Compound & Symmetry & System & lab value & Functional & Remark & Result \\
\hline
PtSe2 (platinum diselenide) & R-3m, #166 & - & - & r²SCAN+D4 & - & net magnetization 0.00 Bohr magnetons per atom \\
LiInSb2 & P-421m, #113 & - & - & r2SCAN & - & crystallographic density D_x 5.64 g/cm3; decomposition energy (negative if stable) 80 meV per atom; E_coh 2.55 eV atom⁻¹ \\
Si41C39 & P-4, #81 & temperature: 900, bands: hse06, carriers: holes, doping: 19 & - & strained cells' levels (r²SCAN, without spin-orbit coupling) & - & DP constant for holes 2.6 eV \\
Mg3Ni20B6(1 1 0) surface & Fm-3m, #225 & without spin polarization & - & PBEsol & - & surface energy per unit area 2.48 J m-2 \\
ReNBr2 & Imm2, #44 & - & - & vdW-DF-cx & - & volume per atom 21.6 Å^3/atom \\
LuS2(2 1 0) surface & P4/nmm, #129 & - & - & r²SCAN+rVV10 & perhaps lowered by a distortion & surface energy per unit area 0.73 J m-2 \\
Cd3Te2S(3 3 -1) surface & Cc, #9 & - & - & r2SCAN & - & surface energy per unit area 0.31 J m-2 \\
rhombohedral Sb2Te3 & R-3m & - & shear modulus 18 GPa (polycrystal, 300 K, resonant ultrasound), Young's modulus 45 GPa (polycrystal, 300 K, resonant ultrasound) & r²SCAN+D4 & - & shear modulus μ 19 GPa; Young's modulus E 46 GPa \\